First-principles data

Compound	Symmetry	Case	measured	Theory	Remark	Result
Cu2InAlO4	P-3m1	(10-10) surface, 10.6 Å film	-	LDA	doubtful: it includes the strain energy of another functional's geometry	surface energy γ 0.69 J m-2
CsSrCl3	Cmcm	-	-	PBE+D3	-	calculated band gap Eg 5.63 eV
(11-20)-oriented AuCu₂ surface	P-3m1	thickness t = 6.8 Å	-	PBE+D3(BJ)	-	N(E) within ~0.2 eV of EF 0.277 states/eV per atom
ScGe₂GaTe₅	P3m1	-	-	r2SCAN+rVV10	-	calculated band gap Eg 0.00 eV
Rb₃TaO₈	I-42m	nitrogen replacing oxygen (site 1 of 2), substituted fraction x = 1/16	-	PBE	-	net spin magnetisation per cell 1 Bohr magnetons; largest on-site spin moment 0.745 Bohr magnetons
Na2PdC2	P-3m1	under -1.2% of biaxial strain in the (0001) plane (on the ordered crystal's own axes)	unstrained Na2PdC2 (P-3m1): smallest direct gap 2.09 eV (powder, diffuse reflectance)	HSE06	-	calculated maximum gap around the Fermi energy 1.561 eV; calculated occupied-unoccupied gap 1.561 eV
TaNbO5	Cm	neutral Ta vacancy, 28-atom cell	-	PBE	-	mean outward relaxation of the nearest neighbours around the defect -0.080 Å; displacement d_max of the most displaced host atom 1.289 Å
CrB-type VB	Cmcm	(001) surface, 4.5 Å film	-	PBE	-	E_vac − EF 4.14 eV